Simulation summary

r2SCAN run on BaCu3O4 in Cmmm, #65, -0.75% uniaxial deformation along [100] (remark: doubtful: the run may have ended in a false, metastable or unconverged electronic or spin state) finished: mean density of states in a window of roughly ±0.2 eV centred on EF = 0.377 states/eV per atom, highest spin magnetic moment among all atomic sites = 0.000 μ_B, total energy per atom referenced to zero strain = 41.87 meV atom⁻¹, uniaxial stress (+ tensile, − compressive) = -0.940 GPa
SevenNet-l3i5+D3(BJ) (machine-learned potential) run on O5Sc2Sr2 in P4/mmm, #123 finished: elastic constant C44 = 42.48 GPa, VRH Poisson's ratio = 0.371
PET-OMAD-S (machine-learned potential) run on GaAl4N5 in Imm2 finished: θD^el = 808.2 K
MACE-MPA-0 (machine-learned potential) run on IrPb2 in Fm-3m, #225 finished: bulk modulus B0 = 85 GPa
HSE06 run on Ca2AgBiTe4 in P2/m finished: calculated VBM–CBM gap = 1.07 eV
r²SCAN+SOC run on CaLaSe2 in P4/mmm, #123, ε_biax = +1.5% in the (001) plane, all other strains zero finished: calculated VBM–CBM gap = 0.00 eV
rVV10 run on TlV5 in Cmmm, #65 finished: mean density of states in a window of roughly ±0.2 eV centred on EF = 0.791 states/eV per atom
PBEsol run on CrIr3 in P6_3/mmc, #194, +0.75% uniaxial deformation along [0001] finished: mean density of states in a window of roughly ±0.2 eV centred on EF = 0.793 states/eV per atom, spin polarization P close to the Fermi level = 26.15 %, highest spin magnetic moment among all atomic sites = 0.697 μ_B, MCA energy (positive for easy-axis anisotropy) = -0.093 meV atom⁻¹, MAE density (easy axis if positive) = -1.108 MJ/m³, μ_orb of the most magnetic element = 0.051 μ_B
BEEF-vdW run on Fe2Ni in Immm, +1% biaxial strain in the (010) plane finished: net spin moment = 1.95 μ_B/atom
LDA run on cubic AlLaO3 in Pm-3m, #221, biaxially strained by +2% in the (001) plane finished: cell volume per atom = 10.8 Å^3/atom [measured: unstrained AlLaO3 (Pm-3m): volume 11.08 Å³/atom (diffraction)]
HSE06+BSE run on Ge2Nb2O7 in C2/m, #12 finished: Eb (lowest direct exciton) = 0.471 eV, refractive index n at 589 nm with electron-hole interaction = 2.591
RPA@PBEsol run on Co3Pt in P-6m2 (remark: doubtful: it includes the strain energy of another functional's geometry) finished: formation energy = -0.01 eV atom⁻¹